Computed values

Crystal & Symmetry & Theory & Result & observed \\
\hline
ThCr2Si2-type LaPd₂As₂ & - & r2SCAN+D4 & lattice constant a 4.317 angstrom; unit-cell edge length c 10.399 angstrom & - \\
spinel FeCr₂S₄ & - & rev-vdW-DF2 & lattice constant a 9.827 angstrom & a = 9.989 Å (spinel) \\
YbAgGe & P-62m, no. 189 & HSE06+D3 & lattice constant a 6.928 angstrom; unit-cell edge length c 4.344 angstrom & a = 7.052, c = 4.139 Å (diffraction) \\
CsInTe2 & C2/c & vdW-DF3-opt2 & lattice constant a 12.366 angstrom; lattice parameter b 12.366 angstrom; unit-cell edge length c 18.171 angstrom; lattice parameter β 99.72 degrees & - \\
Eu3Sb4S9 & Pnma & PBE0 & lattice constant a 16.565 angstrom; lattice parameter b 3.961 angstrom; unit-cell edge length c 24.365 angstrom & a = 16.495, b = 4.031, c = 23.843 Å (diffraction, on the paper's own axes) \\
DyAs & Fm-3m & vdW-DF3-opt2 & lattice constant a 5.766 angstrom & a = 5.79 Å (NaCl type, 298 K) \\
MnP-type NiSi & Pnma & GGA-PBE & lattice constant a 5.174 angstrom; lattice parameter b 3.366 angstrom; unit-cell edge length c 5.615 angstrom & a = 5.186, b = 3.331, c = 5.625 Å (powder X-ray diffraction, on the paper's own axes) \\
Zn3In2S6 & P3m1 & LAK & lattice constant a 3.930 angstrom; unit-cell edge length c 18.433 angstrom & a = 3.87, c = 18.9 Å (diffraction) \\
CsDyCdSe₃ & Cmcm, no. 63 & vdW-DF-cx & lattice constant a 4.219 angstrom; lattice parameter b 15.784 angstrom; unit-cell edge length c 10.979 angstrom & a = 4.242, b = 15.827, c = 11.083 Å (153 K, diffraction, on the paper's own axes) \\
YGa & Cmcm, no. 63 & r2SCAN+D4 & lattice constant a 4.305 angstrom; lattice parameter b 10.837 angstrom; unit-cell edge length c 4.058 angstrom & a = 4.302, b = 10.86, c = 4.073 Å (diffraction, on the paper's own axes) \\
Ca₅(BO₃)₃F & Cm, no. 8 & BEEF-vdW & lattice constant a 8.217 angstrom; lattice parameter b 16.295 angstrom; unit-cell edge length c 3.585 angstrom; lattice parameter β 100.80 degrees & a = 8.129, b = 16.051, c = 3.539 Å (diffraction structure determination, on the paper's own axes) \\
full-Heusler Mn₂VAl & - & AM05 & lattice constant a 5.737 angstrom & a = 5.909 Å (L2_1 Heusler, polycrystal, 298 K, as-cast, partial atomic disorder, X-ray diffraction) \\
Zr₂Ag & I4/mmm, no. 139 & HSE & lattice constant a 3.265 angstrom; unit-cell edge length c 12.049 angstrom & a = 3.246, c = 12.004 Å (MoSi2 type) \\
PtTe & R-3m & r²SCAN & lattice constant a 3.974 angstrom; unit-cell edge length c 20.748 angstrom & a = 3.958, c = 19.819 Å (295 K, powder X-ray diffraction) \\
strontium hexaferrite (SrFe₁₂O₁₉) & - & r²SCAN & lattice constant a 5.860 angstrom; unit-cell edge length c 22.975 angstrom & a = 5.864, c = 23.03 Å (M-type hexagonal ferrite) \\
RbSb & P2₁2₁2₁, no. 19 & PBE0 & lattice constant a 7.233 angstrom; lattice parameter b 7.472 angstrom; unit-cell edge length c 12.933 angstrom & a = 7.315, b = 7.197, c = 12.815 Å (on the paper's own axes) \\
chalcopyrite AgInSe₂ & I-42d, no. 122 & HSE06+D3 & lattice constant a 6.075 angstrom; unit-cell edge length c 11.679 angstrom & a = 6.09, c = 11.67 Å (chalcopyrite) \\
YAu₂ & I4/mmm, no. 139 & r2SCAN+D3 & lattice constant a 3.699 angstrom; unit-cell edge length c 8.981 angstrom & a = 3.691, c = 8.959 Å (MoSi2 type) \\
alunite (KAl₃(SO₄)₂(OH)₆) & - & vdW-DF2 & lattice constant a 7.112 angstrom; unit-cell edge length c 17.674 angstrom & a = 6.96, c = 17.41 Å (alunite) \\
half-Heusler MnNiSb & F-43m & LDA & lattice constant a 5.752 angstrom & a = 5.927 Å \\
Mg2Pb & Fm-3m & PBE+D3 & lattice constant a 6.802 angstrom & a = 6.836 Å (300 K) \\
MgZn2-type HfMn₂ & - & HSEsol & lattice constant a 5.331 angstrom; unit-cell edge length c 8.483 angstrom & a = 4.995, c = 8.213 Å (MgZn2 type, X-ray powder diffraction) \\
half-Heusler LuPtBi & F-43m, no. 216 & rev-vdW-DF2 & lattice constant a 6.635 angstrom & a = 6.578 Å (single crystal, X-ray diffraction) \\
RbY(TeO3)2 & Pnma & LAK & lattice constant a 13.953 angstrom; lattice parameter b 6.080 angstrom; unit-cell edge length c 8.747 angstrom & a = 13.728, b = 6.041, c = 8.632 Å (298 K, diffraction, on the paper's own axes) \\
V₂AlC MAX phase & P6₃/mmc, no. 194 & GGA-PBEsol & lattice constant a 2.878 angstrom; unit-cell edge length c 13.022 angstrom & a = 2.914, c = 13.141 Å (polycrystal, powder X-ray diffraction) \\
Cr5Si3 & I4/mcm & rVV10 & lattice constant a 9.099 angstrom; unit-cell edge length c 4.593 angstrom & a = 9.17, c = 4.636 Å (tetragonal, X-ray diffraction) \\
half-Heusler MnPtSn & F-43m & HSEsol & lattice constant a 6.197 angstrom & a = 6.25 Å (cubic half-Heusler, 300 K, powder XRD) \\
CsGdCdSe3 & Cmcm & optB88-vdW & lattice constant a 4.312 angstrom; lattice parameter b 15.841 angstrom; unit-cell edge length c 11.209 angstrom & a = 4.278, b = 15.832, c = 11.155 Å (153 K, diffraction, on the paper's own axes) \\
K₂EuSiSe₅ & P2₁/c, no. 14 & PBE0 & lattice constant a 11.747 angstrom; lattice parameter b 10.003 angstrom; unit-cell edge length c 9.014 angstrom; lattice parameter β 91.53 degrees & - \\
LaV₂Al₂₀ & Fd-3m, no. 227 & revPBE+D3 & lattice constant a 14.302 angstrom & a = 14.622 Å (CeCr2Al20-type cubic, powder, 300 K, X-ray diffraction) \\
Ti2Ag & I4/mmm & BLYP & lattice constant a 2.967 angstrom; unit-cell edge length c 12.330 angstrom & a = 2.96, c = 11.85 Å (MoSi2 type (C11b), converted to the accepted unit cell) \\
Ni3Sn-type LaAl3 & P63/mmc & vdW-DF2 & lattice constant a 6.878 angstrom; unit-cell edge length c 4.628 angstrom & a = 6.667, c = 4.616 Å (hexagonal, precipitate in Ti alloy) \\